C8H34Al2N6O16P4 in P-1 by r2SCAN+rVV10 => Pugh's ratio B/G 3.04, P-wave velocity V_P 5.38 km s⁻¹, v_t 2.57 km s⁻¹, average sound velocity 2.89 km s⁻¹, Debye temperature θ_D 421 K, minimal lattice thermal conductivity (k_min) 1.4 W/(m K)
BaNb2V2O11 in R-3m by r2SCAN => Pugh's ratio B/G 2.21, P-wave velocity V_P 6.12 km s⁻¹, v_t 3.25 km s⁻¹, average sound velocity 3.63 km s⁻¹, Debye temperature θ_D 432 K, minimal lattice thermal conductivity (k_min) 1.1 W/(m K)
ordered InSe0.5S0.5 in R3m by r2SCAN+rVV10 => Pugh's ratio B/G 1.95, P-wave velocity V_P 3.30 km s⁻¹, v_t 1.82 km s⁻¹, average sound velocity 2.03 km s⁻¹, Debye temperature θ_D 208 K, minimal lattice thermal conductivity (k_min) 0.45 W/(m K)
Sr2Zn2O2TeSe in P3m1 by r2SCAN => Pugh's ratio B/G 1.96, P-wave velocity V_P 4.30 km s⁻¹, v_t 2.37 km s⁻¹, average sound velocity 2.64 km s⁻¹, Debye temperature θ_D 281 K, minimal lattice thermal conductivity (k_min) 0.64 W/(m K)
sillimanite (Al2SiO5) by r2SCAN => Pugh's ratio B/G 1.84, P-wave velocity V_P 9.61 km s⁻¹, v_t 5.39 km s⁻¹, average sound velocity 6.00 km s⁻¹, Debye temperature θ_D 819 K, minimal lattice thermal conductivity (k_min) 2.4 W/(m K) [experiment: longitudinal speed of sound 9.543 km/s (sillimanite, single crystal, 298 K, Hill average from single-crystal elastic constants, Brillouin scattering), transverse speed of sound 5.09 km/s (sillimanite), mean speed of sound 5.927 km/s (measured elastic constants), Debye temperature 772 K (sillimanite, from elastic constants)]
Ba2Ir2Sn2B in C2/m by r2SCAN (remark: metallic, and in good metals electrons carry most of the heat) => Pugh's ratio B/G 2.01, P-wave velocity V_P 3.06 km s⁻¹, v_t 1.67 km s⁻¹, average sound velocity 1.87 km s⁻¹, Debye temperature θ_D 187 K, minimal lattice thermal conductivity (k_min) 0.40 W/(m K)
SrSc5Al3 in P6_3/mcm by r2SCAN (remark: metallic, and in good metals electrons carry most of the heat) => Pugh's ratio B/G 1.38, P-wave velocity V_P 6.10 km s⁻¹, v_t 3.71 km s⁻¹, average sound velocity 4.10 km s⁻¹, Debye temperature θ_D 428 K, minimal lattice thermal conductivity (k_min) 0.93 W/(m K)
ScMgIn in P6_3/mmc by r2SCAN (remark: metallic, and in good metals electrons carry most of the heat) => Pugh's ratio B/G 1.58, P-wave velocity V_P 4.98 km s⁻¹, v_t 2.91 km s⁻¹, average sound velocity 3.23 km s⁻¹, Debye temperature θ_D 343 K, minimal lattice thermal conductivity (k_min) 0.76 W/(m K)
Ru3Al2Ge in Cmmm by r2SCAN (remark: metallic, and in good metals electrons carry most of the heat) => Pugh's ratio B/G 1.92, P-wave velocity V_P 6.61 km s⁻¹, v_t 3.67 km s⁻¹, average sound velocity 4.08 km s⁻¹, Debye temperature θ_D 514 K, minimal lattice thermal conductivity (k_min) 1.4 W/(m K)
MnZr3Se6 in R-3 by r2SCAN (remark: metallic, and in good metals electrons carry most of the heat) => Pugh's ratio B/G 1.47, P-wave velocity V_P 4.18 km s⁻¹, v_t 2.50 km s⁻¹, average sound velocity 2.76 km s⁻¹, Debye temperature θ_D 288 K, minimal lattice thermal conductivity (k_min) 0.62 W/(m K)
sigma-Ni2P2O7 in P21/c by r2SCAN+U => Pugh's ratio B/G 1.88, P-wave velocity V_P 7.45 km s⁻¹, v_t 4.16 km s⁻¹, average sound velocity 4.63 km s⁻¹, Debye temperature θ_D 631 K, minimal lattice thermal conductivity (k_min) 1.8 W/(m K)
TbH2Br in R-3m by r2SCAN+rVV10 => Pugh's ratio B/G 1.60, P-wave velocity V_P 3.41 km s⁻¹, v_t 1.99 km s⁻¹, average sound velocity 2.21 km s⁻¹, Debye temperature θ_D 263 K, minimal lattice thermal conductivity (k_min) 0.66 W/(m K)